PET-MAD-S 1.6 (machine-learned potential) predicts that B2 potassium iodide has a ΔEf of -1.8 eV/atom. As measured, KI (NaCl type, Fm-3m) has a formation enthalpy of -1.7 eV/atom (298 K).
DFT (PBEsol) predicts that a (100)-oriented slab of CoRh (thickness ≈ 8 Å, indexed as {0001} in the underlying hexagonal cell, Al substituted for the outermost Co) has a mean nearest-neighbor separation of 2.523 Å, a vertical distance between the top and bottom atoms of 6.466 Å and a shortest interatomic distance between a substituted site and the remainder of the film of 2.543 Å.
HSE06@PBE predicts that a two-dimensional crystal of hafnium oxide (HfO₂) (P3̄m1) (3-layer slab) has a calculated band-gap energy of 6.4 eV. Measurements on HfO2 (phase not stated) find a band gap of 6.0 eV (gate dielectric).
DFT (PBE) gives a two-dimensional crystal of Sn₂Ge₂S₄TeSe₃ a mean nearest-neighbor separation of 2.565 Å, a vertical distance between the top and bottom atoms of 3.427 Å, a lattice parameter a of 3.665 Å, a unit-cell parameter b of 12.82 Å, an average distance from Se to its 3 nearest neighbors of 2.636 Å and an average distance from Te to its 3 nearest neighbors of 2.876 Å.
DFT (PBEsol) predicts that P substituting for Si in Ge9Si (R3m) (1 in 4) has a calculated highest occupied to lowest unoccupied eigenvalue gap of 0.000 eV.
DFT (PBEsol) predicts that a neutral Hf monovacancy (V_Hf) in HfCu₂P₂ (P3̄m1) (relative to the pure elements, supercell of 30 atoms) has a defect formation energy of 4.3 eV.
PBE+D3(BJ) gives a neutral Si vacancy in beta-tin Si (I41/amd) (32-atom cell, from the pure elements) (remark: doubtful: it includes the strain energy of another functional's geometry) a defect formation energy of 1.4 eV. In experiments on Si (Fd-3m), the vacancy formation energy is 3.6 eV (EPR).
MS2 gives a (001)-oriented slab of VHfGe (slab thickness of about 7 Å, surface indexed in the ordered cell) a WF of 3.3 eV.
DFT (PBE) predicts that NiSi2 (Fm-3m) has an average volume per atom of 13 Å^3/atom. Experiment gives NiSi2 (Fm-3m) a volume of 13.17 Å³/atom (diffraction).
DFT (PBE) gives Sc2AlAs3 (Immm) a near-Fermi-level density of states (DOS, window half-width ≈ 0.2 eV) of 0.176 states/eV per atom.
DFT (PBE) gives the (11-20) surface of BaZrPI (R3m) (4.1 Å film) a WF of 2.4 eV.
DFT (PBEsol) gives a (001)-oriented surface of beta-iron monoboride (Pnma) (7.9 Å thick film) a WF of 4.8 eV. In experiments on FeB (Pnma), the work function is 3.6 eV.
DFT (PBEsol) predicts that a (100)-oriented surface of ordered Sn₀.₅Ge₀.₅O₂ (Cmmm) (9.7 Å thick film) has a surface energy σ of 1.2 J m-2.
HSE06@PBE predicts that a (112̄0)-oriented surface of B₂NP (P3m1) (5.8 Å thick film) has a calculated band-gap energy of 1.6 eV.
vdW-DF-cx predicts that a neutral H interstitial (Hᵢ) in Mo₃TaS₈ (P6̄m2) (supercell of 36 atoms) has a near-Fermi-level density of states (DOS, window half-width ≈ 0.4 eV) of 0.287 states/eV per atom.
DFT (PBEsol) gives Mg₃AsP (Cmme) a mh* (harmonic average over directions) of 0.468 m₀, a Hill shear modulus of 36.09 GPa, an aggregate Young's modulus Y (VRH) of 89.12 GPa, a Γ-point frequency of the computational cell's topmost phonon branch of 371.6 1/cm, a ν_VRH of 0.235 and a vL (polycrystal) of 6.262 km/s.